Sn4AsTeSe2 (P2/m) by r2SCAN+rVV10 => modulus of elasticity in shear 27.1 GPa, elastic modulus (E) 70.1 GPa, Poisson's coefficient ν 0.30, volumetric mass density 6.44 g/cm^3, bulk modulus of elasticity 57.4 GPa, universal anisotropy factor A_U 1.9
Y3WB7 (Cmcm) by r2SCAN meta-GGA => average volume per atom 12.0 Å³/atom; vs observed: volume 11.91 Å³/atom (diffraction)
NbNi8 (I4/mmm) by r2SCAN meta-GGA => unscreened intraband plasma energy 4.16 eV, smallest principal Drude plasma energy ħω_p 4.07 eV, lowest plasmon excitation energy 12.60 eV, plasmonic FOM (−Re ε/Im ε) at 633 nm 0.27, fraction of incident sunlight absorbed by an opaque specimen 33 %, visible light transmittance of a 10 nm film 13 %
NaTlCu2F8 (I422) by r2SCAN shifted to the HSE06 gap => optical absorption edge at 1 μm⁻¹ (direct transitions only) 4.45 eV, calculated absorption onset energy minus bandgap 0.14 eV, optical absorption edge at 10 μm⁻¹ (direct transitions only) 4.74 eV, optical absorption coefficient for vertical transitions at a wavelength of 589 nm 0.00 per μm, limiting efficiency of a 0.5-micrometre-thick solar cell based on the direct absorption spectrum 0.0 %
KC2O4N5·2H2O (P1) by r2SCAN+rVV10 => compression modulus 19 GPa
Zr2TiAuC (P4/mmm) by r2SCAN meta-GGA => elastic stiffness constant C11 348 GPa, elastic stiffness constant C12 70.2 GPa, elastic stiffness constant C13 76.2 GPa, elastic stiffness constant C33 342 GPa, elastic stiffness constant C44 88.0 GPa, elastic stiffness constant C66 83.7 GPa
Ca2Pt4Ge3P (P-4m2) by r2SCAN meta-GGA => ω_p 4.61 eV, root-mean-square Fermi velocity 5.89 ×10⁵ m/s, ρλ 14.5 ×10⁻¹⁶ Ω m², plasma frequency along the direction where it is lowest 2.13 eV, maximum plasma frequency 5.44 eV, ρ × λ (best axis) 10.3 ×10⁻¹⁶ Ω m²
Mn2Pd3Ga (Cmmm) by r2SCAN meta-GGA => d_NN(Pd–Ga) 2.63 Å, d_NN(Mn–Pd) 2.67 Å
CaLa5Y6 (C2/m) by r2SCAN meta-GGA => d ln M/d ln V 1.54, bulk modulus of elasticity 29.9 GPa
Mg4PtZn3 (P4/mmm) by r2SCAN meta-GGA => ΔE_f -0.29 eV per atom
Cr(BF4)F (C2/c) by r2SCAN+U shifted to the HSE06 gap => optical absorption edge at 1 μm⁻¹ (direct transitions only) 5.32 eV, calculated absorption onset energy minus bandgap 1.18 eV, optical absorption edge at 10 μm⁻¹ (direct transitions only) 9.60 eV, optical absorption coefficient for vertical transitions at a wavelength of 589 nm 0.00 per μm, limiting efficiency of a 0.5-micrometre-thick solar cell based on the direct absorption spectrum 0.0 %
Fe2NiB2 (P4/mbm) by r2SCAN meta-GGA => unscreened intraband plasma energy 4.38 eV, smallest principal Drude plasma energy ħω_p 4.01 eV, lowest plasmon excitation energy 23.41 eV, fraction of incident sunlight absorbed by an opaque specimen 42 %, visible light transmittance of a 10 nm film 22 %, energy width ΔE of the hyperbolic window 0.00 eV